Computed values

GGA-PBEsol run on Nb3MoAs6 [Cm], at 6 GPa finished: density of states within about 0.2 eV of the Fermi energy = 0.322 states/eV per atom
EAM (force field) run on Pd₃Co₅ [R3m] finished: lowest optical phonon frequency at Γ (imaginary shown as negative) = 44.14 cm-1
GGA-PBEsol run on Lu2AlNbO7 [Cm], -0.8% biaxial strain in the (001) plane finished: V/N = 14 Å³ per atom
HSE run on rock-salt ScP finished: V/N = 19 Å³ per atom [measured: volume 18.74 Å³/atom (diffraction)]
r2SCAN+rVV10 run on PbGeO3 [Pmmn] finished: V/N = 14 Å³ per atom [measured: PbGeO3 (R-3): volume 17.08 Å³/atom (293 K, diffraction)]
MS-B86bl run on Pb₂Cu₄SeSTe₄ [Cm] (remark: doubtful: it includes the strain energy of another functional's geometry) finished: E_form = -0.1 eV atom⁻¹
rev-vdW-DF2 run on Lu2S3 [R-3m], +2% biaxial strain in the (0001) plane finished: harmonic mean of the directional hole effective masses = 0.779 m₀, E(ε) − E(0) = 7.004 meV atom⁻¹, avg. in-plane stress (+ = tension) = 2.312 GPa
HSE run on MoBiN₃ [Ama2], uniaxially strained by +1% along [100] finished: V/N = 15 Å³ per atom
PET-OMat-S (machine-learned potential) run on Pt₇Mn [I4/mmm], uniaxially strained by +1.5% along [110], zero transverse strain finished: E(ε) − E(0) = 3.289 meV atom⁻¹, uniaxial tensile stress (negative in compression) = 4.451 GPa
GGA-PBEsol run on HfBa₂Se₄ [P2₁/m] finished: effective mass of electrons = 0.63 m₀
PET-OMat-S (machine-learned potential) run on Pt₂YB₂C [I4/mmm] finished: E_form = -0.7 eV atom⁻¹
r2SCAN+D3(BJ) run on C₅H₁₃Cl₃N₂Mg [P2₁] finished: E_form = -0.5 eV atom⁻¹
HSE run on CdZnCu₄Si₂S₄Se₄ [P1], uniaxially strained by +0.5% along [010] finished: calculated smallest valence-to-conduction band gap at the same k-point = 1.982 eV
SCAN run on AuNaH₂S₂ [Pm] finished: effective mass of electrons = 0.26 m₀
HSE06+D3(BJ) run on AlGaSe₃ [Cmc2₁], uniaxially strained by +2% along [001] finished: calculated energy gap = 1.7 eV
MACE-MPA-0 (machine-learned potential) run on NiMn₂Ta₃ [Cmmm] finished: G_VRH = 79.20 GPa, VRH Young's modulus = 212.7 GPa, VRH Poisson's ratio = 0.343, polycrystalline longitudinal elastic wave velocity v_l = 4.900 km/s, polycrystalline transverse sound velocity = 2.397 km/s, elastic-constant Debye temperature T_D = 330.4 K
r2SCAN+rVV10 run on Nb₂Sn₂PtS₁₀ [P3̄m1], pressurized to 2 GPa finished: density of states within about 0.4 eV of the Fermi energy = 0.251 states/eV per atom
r²SCAN run on Zr6O3N [R32], R32 order with 0% unlike pairs finished: V/N = 14 Å³ per atom
AM05+U run on LiCaBN2 [I-4m2] finished: V/N = 16 Å³ per atom
TM run on Al₄In₂As₅Sb [P3m1] finished: calculated energy gap = 0.7 eV
GGA-PBEsol run on Au₃AsO₆ [Cmmm] finished: calculated energy gap = 0.0 eV
HSEsol run on tetragonal SrSi₂ finished: calculated energy gap = 0.0 eV [measured: SrSi2 (SrSi2 type, P4332): band gap 0.04 eV (thermal gap from carrier density at 180-300 K, Hall carrier density)]
SevenNet-0+D3(BJ) (machine-learned potential) run on C₄H₇N₃S₂ [P2₁/c] (remark: doubtful: it relaxed to a cell whose proportions differ from the given one's by over 8%; without LO-TO splitting) finished: highest phonon wavenumber at q = 0 (without LO–TO splitting) = 3164 cm-1
r²SCAN run on Mg₃BN₃ [P4/mmm], +0.75% equibiaxial strain in (100) finished: E(ε) − E(0) = 1.112 meV atom⁻¹, avg. in-plane stress (+ = tension) = 2.475 GPa